First-principles data

DFT-PBEsol predicts that orthorhombic Au-Pt compound AuPt (space group Pmmn) has a V/N of 16.0 Å3/atom. SCAN+rVV10 predicts that hexagonal titanium nickel silicide (TiNiSi) (space group P-62m) has a V/N of 12.8 Å3/atom. In the lab, TiNiSi (Pnma) shows a volume of 13.19 Å³/atom (diffraction). DFT (r2SCAN) predicts that orthorhombic ordered Hf0.5Zr0.5O2 (space group Cmmm) (under 6 GPa pressure) has a V/N of 12.3 Å3/atom. DFT-PBEsol gives monoclinic Cl2I2Li3Na (space group C2) a V/N of 27.5 Å3/atom. hybrid DFT (HSE06) predicts that orthorhombic Ni4ScSr2YZn2 (space group C222) has a V/N of 20.2 Å3/atom. DFT-PBEsol gives tetragonal Mo-Fe compound MoFe3 (space group I4/mmm) (remark: doubtful) a V/N of 11.3 Å3/atom. hybrid DFT (HSE06) gives monoclinic potassium magnesium gold selenide (KMgAuSe2) (space group P2/c) a V/N of 28.4 Å3/atom. DFT (r2SCAN) predicts that tetragonal scandium sulfide (Sc2S) (space group P4/nmm) (under biaxial strain of +1.5% in the (100) plane) has a V/N of 20.9 Å3/atom. optB88-vdW gives tetragonal calcium magnesium selenide (CaMgSe2) (space group P4/mmm) (under biaxial strain of -1.5% in the (100) plane) a V/N of 23.4 Å3/atom. r2SCAN+D3(BJ) gives SnGe5P6 (space group Cm) a V/N of 22.5 Å3/atom. hybrid DFT (HSE06) gives CaAu2Sn2 (space group I4/mmm) a V/N of 24.7 Å3/atom. Stillinger-Weber (force field) predicts that orthorhombic Hg3S2Te2Zn (space group Pmm2) (under biaxial strain of -1.2% in the (001) plane) has a V/N of 27.4 Å3/atom. DFT (r2SCAN) predicts that rhombohedral As4In7P3 (space group R3m) has a V/N of 27.3 Å3/atom. PET-MAD-S 1.6+D3(BJ) (machine-learned potential) predicts that orthorhombic Al4As4BSb (space group Imm2) has a V/N of 21.8 Å3/atom. PET-OMat-S (machine-learned potential) gives CdZn3Se3Te (space group Pmm2) (+1.2% uniaxial strain along [010]) a V/N of 26.7 Å3/atom. MACE-MPA-0 (machine-learned potential) gives monoclinic rubidium iron selenide (RbFeSe2) (space group C2/c) a V/N of 28.8 Å3/atom.